First-principles data

PBE run on Cu4InGaAl2O8 (#10) finished: E_form = -1.60 eV atom⁻¹
PBE run on α-quartz silica (#152), (0001)-oriented surface, film thickness 12.9 Å finished: valence band maximum below the vacuum level = 8.37 eV [experimental value: SiO2 (amorphous): ionisation energy 9.4 eV]
PET-OMAD-S (machine-learned potential) run on TiPt3Si3Ge (#6) finished: E_form = -0.62 eV atom⁻¹
revPBE run on Sc2CSe (#166), (11-20)-oriented surface, film thickness 5.3 Å (remark: doubtful: it includes the strain energy of another functional's geometry) finished: specific surface energy = 1.52 J/m^2
mBJ run on In2GaAlO6 (R3) finished: calculated largest energy gap near the Fermi level = 3.815 eV, calculated gap between the highest occupied and lowest unoccupied levels = 3.815 eV
PET-MAD-S 1.6 (machine-learned potential) run on HfTaC2 (#166), neutral antisite tantalum on the hafnium sublattice (TaHf), 32-site supercell, all Δμ = 0 relative to the elemental phases finished: E_f = 0.78 eV
LDA run on lithium cuprate (#71) finished: magnetization M = 0.18 Bohr magnetons per atom [experimental value: saturation moment per atom 0.198 μB (single crystal, in a saturating field, 1.45 K, pulsed-field magnetization to 60 T)]
r2SCAN+rVV10 run on Si2GeSn (Pmm2), neutral Ge vacancy, 32-atom cell, from the pure elements (remark: doubtful: it includes the strain energy of another functional's geometry) finished: E_f = 2.41 eV
PBEsol run on Nb4C3N2 (#12) finished: density of states N(E) averaged over approximately EF ± 0.4 eV = 0.297 states/eV per atom, alloy formation enthalpy from the I4/m parent compounds Nb4N5 and Nb4C5 = -5.512 meV per atom
LDA run on Al6As4SbP (#8), (010)-oriented surface, film thickness 12.3 Å finished: valence band maximum below the vacuum level = 5.28 eV
revPBE+D3(BJ) run on Sn2S2SeTe (#156), tin-site bismuth (BiSn) (next to 3 Se and 3 Te), ε_biaxial = -0.75%, strain plane (0001) in the ordered-cell basis, Bi doping level 25% finished: density of states N(E) averaged over approximately EF ± 0.4 eV = 0.315 states/eV per atom
PBE run on HfZr3O8 (Immm) finished: volume per atom = 13.0 Å^3/atom
r2SCAN run on kyanite (Al2SiO5) finished: cell parameter a = 5.568 Å, unit cell dimension b = 7.123 Å, c = 7.850 Å [experimental value: a = 7.12, b = 7.848, c = 5.574 Å (single crystal, single-crystal X-ray diffraction, on the paper's own axes)]
PBE run on monoclinic gallium(III) sulfide, (010)-oriented surface, film thickness 6.4 Å finished: electron affinity χ = 3.77 eV
LDA run on MoVS2Se2 (#187), sulfur-site chlorine (Cl_{S}), dopant: Cl, 12.5% (remark: doubtful) finished: density of states N(E) averaged over approximately EF ± 0.4 eV = 0.390 states/eV per atom
PBEsol run on Al3InP4 (P-43m), neutral In vacancy, 32-atom cell finished: average nearest-neighbor outward relaxation at the defect site = -0.184 Å, largest atomic shift in the host crystal = 0.184 Å
rigid-ion Morse (force field) run on θ-alumina, (001)-oriented surface, film thickness 22.0 Å finished: specific surface energy = 2.47 J/m^2 [experimental value: Al2O3 (phase not stated): mean surface energy 0.905 J/m² (polycrystal)]
PBEsol run on Hf2Pd (I4/mmm), neutral Pd-on-Hf antisite, 27-atom cell finished: density of states N(E) averaged over approximately EF ± 0.4 eV = 0.781 states/eV per atom
HSE06@PBE run on GeSi3 (#31), (100)-oriented surface, slab thickness 7.8 Å, H-passivated finished: valence band maximum below the vacuum level = 5.19 eV
LDA run on RhIr3O8 (Cmmm), neutral Ir vacancy (site 2 of 2), 24-atom cell finished: density of states N(E) averaged over approximately EF ± 0.4 eV = 0.534 states/eV per atom
PBEsol run on 2H-gallium antimonide finished: volume per atom = 28.5 Å^3/atom
PBEsol run on zincblende aluminum phosphide (#216), (110)-oriented surface, film thickness 9.7 Å finished: calculated electronic band gap = 0.91 eV [experimental value: bulk AlP (zinc blende, F-43m): band gap 2.43 eV (298 K)]
HSE06 run on InGaAlAs3 (#156), (11-20)-oriented surface, film thickness 4.1 Å finished: valence band maximum below the vacuum level = 5.73 eV
PBE+D3(BJ) run on 3R-MoS2 (R3m), sheet, 4 layers (remark: doubtful) finished: valence band maximum below the vacuum level = 5.30 eV [experimental value: MoS2 (2H monolayer, P63/mmc): ionisation energy 6.02 eV (monolayer, UPS)]
HSE06@PBE run on SnSSe (#11), two-dimensional structure, number of layers: 2 finished: valence band maximum below the vacuum level = 6.57 eV
r2SCAN+rVV10 run on YSn3 (Pm-3m), (111) surface, 8.0 Å film finished: workfunction = 4.01 eV
PBE run on VW2Si6 (#12), (010)-oriented surface, film thickness 4.5 Å finished: density of states N(E) averaged over approximately EF ± 0.2 eV = 0.663 states/eV per atom
LDA run on Cu2Sb-type manganese aluminum germanide, (001)-oriented surface, film thickness 11.7 Å finished: magnetization M = 0.66 Bohr magnetons per atom
PBEsol run on zirconium titanate (#4) finished: cell parameter a = 4.954 Å, unit cell dimension b = 5.055 Å, c = 5.124 Å, mass density = 5.325 g cm⁻³, average nearest-neighbour interatomic distance = 1.984 Å, ∠(a, c) of the conventional cell = 99.29 deg [experimental value: ZrTiO4 (orthorhombic, Pbcn): density 5.15 g/cm³ (theoretical density from unit cell)]
PBEsol run on Pb3S2Se (#71), (010)-oriented surface, film thickness 12.0 Å finished: specific surface energy = 0.22 J/m^2
PBEsol run on Zr3CN (R32), neutral Zr interstitial, 30-atom cell, from the pure elements finished: E_f = 5.52 eV
PBE run on Hf5Zr2N7 (#71), hafnium-site tantalum (TaHf) (site 3 of 3), dopant: Ta, 10% finished: cell parameter a = 3.211 Å, unit cell dimension b = 4.538 Å, c = 22.54 Å, average distance from the impurity site to the 6 nearest atoms = 2.285 Å, relative variation of the volume per atom = -0.565 %